Calculations on a neutral Ti vacancy (site 2 of 2) in Zr2Ti4MoN7 (P-1) (42-atom cell) with r2SCAN yield a mean radial displacement of the defect's first coordination shell (positive outward) of 0.080 Å and a maximum host-atom displacement of 0.239 Å.

Calculations on a (100)-oriented surface of La-Co-Al compound LaCoAl (P2_1/c, no. 14) (film thickness 9.4 Å) with HSE12 yield an average DOS within approximately ±0.2 eV of the Fermi level of 0.522 states/eV per atom.

With PBEsol, we obtain for a neutral V vacancy in MgVRu2 (P4/mmm) (32-atom cell, from the pure elements) a defect formation enthalpy ΔH_f of 4.33 eV.

Calculations on the Co-Pd-Al compound Co2PdAl3 (P4/mmm, no. 123) with HSE12s yield a calculated electronic band gap of 0.00 eV.

With LDA, we obtain for the point defect S_Te in Ge3 Se2 Te1 (P2_1/m, no. 11) (substitution level 1/8) (remark: doubtful: it includes the strain energy of another functional's geometry) an energy of substitution of -0.47 eV.

With optB86b-vdW, we obtain for a (110)-oriented surface of Sn3Se4 (tin selenide) (C2/m, no. 12) (film thickness 11.5 Å) (remark: doubtful: it includes the strain energy of another functional's geometry) an E_surf of 0.42 J/m2.

Calculations on an isolated sheet of Hf3 Pt1 S4 Te4 (P2/m, no. 10) (2 ML) with MS-PBEl yield a calculated electronic band gap of 0.00 eV.

With r2SCAN, we obtain for a (10-10) surface slab of Fe-Sn compound Fe3Sn (roughly 9 Å in thickness, outermost Sn sites occupied by Ge) an E_vac − E_F of 4.59 eV.

With PBEsol, we obtain for the neutral point defect V_Ru (next to 4 Pt and 8 Ru) in Ru-Pt compound Ru5Pt3 (Cmm2, no. 35) (32-atom host supercell) an average DOS within approximately ±0.4 eV of the Fermi level of 1.174 states/eV per atom.

Calculations on a (100)-oriented surface of Rh-Zn-In compound Rh2ZnIn2 (P4/mbm, no. 127) (film thickness 13.0 Å) with vdW-DF2 yield a calculated electronic band gap of 0.00 eV.

Calculations on C4 Si1 Ta1 Ti2 (P3m1, no. 156) with AM05 yield a calculated electronic band gap of 0.00 eV.

With r2SCAN, we obtain for the neutral point defect Al_Ga in Al1 Ga1 Ni2 Rh2 Ti2 (P-4m2, no. 115) (supercell size: 32 atoms, reference: pure elements) a defect formation enthalpy ΔH_f of -0.49 eV.

With HSE06, we obtain for the Nb-Ru-Al compound NbRu6Al5 (Immm, no. 71) an average DOS within approximately ±0.4 eV of the Fermi level of 0.468 states/eV per atom.

With rev-vdW-DF2, we obtain for vanadium replacing tantalum in Ti-Ta-Co-Al compound TiTaCo2Al4 (P4mm, no. 99) (substitution level 1/4) (remark: doubtful: it includes the strain energy of another functional's geometry) an energy of substitution of 0.16 eV.

Calculations on the point defect P_N (next to 6 Hf) in Hf2Ti2VN5 (hafnium titanium vanadium nitride) (R-3m, no. 166) (20% P-doped) with AM05 yield an average DOS within approximately ±0.4 eV of the Fermi level of 0.558 states/eV per atom.

With r2SCAN, we obtain for the neutral point defect V_Sr in Ba-Sr-Au compound Ba2Sr6Au (Fm-3m, no. 225) (supercell size: 36 atoms, reference: pure elements) a defect formation enthalpy ΔH_f of 1.41 eV.

Calculations on La3V2N6 (lanthanum vanadium nitride) (I4/mmm, no. 139) with r2SCAN yield a length of lattice vector a of 3.902 Å, a c-axis lattice parameter of 20.00 Å, a D_calc of 6.572 g/cm³, an average nearest-neighbor distance ⟨d_NN⟩ of 2.079 Å and a shortest interatomic distance of 1.782 Å. In experiments on it, a = 3.905, c = 20.215 Å (diffraction).

With optB88-vdW, we obtain for the point defect Zn_Cu in Mg-La-Pt-Cu compound Mg4La2PtCu (Amm2, no. 38) (substitution level 1/4) (remark: doubtful: it includes the strain energy of another functional's geometry) an energy of substitution of -0.03 eV.

With PBEsol, we obtain for the point defect Ru_Cu in stannite Cu2HgSnSe4 (substitution level 1/8) an energy of substitution of 1.93 eV.

With HSE06, we obtain for the point defect Pb_Nb in Heusler NbRu2Al (substitution level 1/8) an energy of substitution of 3.38 eV.

Calculations on the neutral point defect V_Ga (8-fold site) in Ca-Cu-Ga compound Ca3Cu2Ga9 (C2/m, no. 12) (supercell size: 28 atoms, reference: pure elements) with PBEsol yield a defect formation enthalpy ΔH_f of 1.24 eV.

With HSE06, we obtain for a (110)-oriented surface of ordered PbSe0.5Te0.5 (P2/m, no. 10) (film thickness 7.7 Å) an IP of 5.21 eV.

With r2SCAN, we obtain for the neutral point defect Al_Ti in Ti-W-Mo-Al compound TiW2Mo4Al (R-3m, no. 166) (supercell size: 32 atoms, reference: pure elements) a defect formation enthalpy ΔH_f of 0.65 eV.

With LDA, we obtain for a neutral Mo vacancy in RbLaMo2O8 (P4/nnc) (24-atom cell) a calculated highest occupied to lowest unoccupied eigenvalue gap of 0.151 eV.

Calculations on a (110) surface slab of ordered Mg0.5Zn0.5Te (roughly 11 Å in thickness, outermost Te sites occupied by Se) with PBEsol yield an average nearest-neighbor distance ⟨d_NN⟩ of 2.540 Å, a thickness t measured between outermost atomic centres of 8.746 Å and a distance from a substituted site to the nearest host atom in the film of 2.408 Å.

With HSE06, we obtain for the (11-20) surface of Tl2MnSnCl6 (R-3) (14.8 Å film) (remark: not the ground state; doubtful: the result may have an error that comes from the set-up or the analysis) a maximum local spin moment of 4.574 Bohr magnetons.

Calculations on the neutral point defect V_Ga (7-fold site) in Ni-Ga compound Ni3Ga7 (Im-3m, no. 229) (Ga-rich case, periodic cell with 40 atoms) with PET-OMat-S (machine-learned potential) yield a defect formation enthalpy ΔH_f of 1.33 eV.

With r2SCAN, we obtain for a (10-10)-oriented surface of TaNbN (tantalum niobium nitride) (P-3m1, no. 164) (film thickness 10.7 Å) an average DOS within approximately ±0.2 eV of the Fermi level of 0.622 states/eV per atom.

Calculations on the (110) surface of ZrAuGa (Pnma) (5.2 Å film) with HSEsol+SOC (remark: doubtful: it includes the strain energy of another functional's geometry) yield an E_surf of 1.79 J/m2.

With MACE-MPA-0 (machine-learned potential), we obtain for the (100) surface of SrRh2Zn2 (I4/mmm) (10.6 Å film) an E_surf of 0.95 J/m2.

Calculations on the (001) surface of Pb4CdS5 (I4/m) (11.7 Å film) with LDA yield a calculated electronic band gap of 1.40 eV.

Calculations on a (100)-oriented surface of La-Ni-Cu-Al compound LaNiCuAl2 (P4/nmm, no. 129) (film thickness 10.6 Å) with rMS-RPBEl yield an average DOS within approximately ±0.2 eV of the Fermi level of 0.792 states/eV per atom.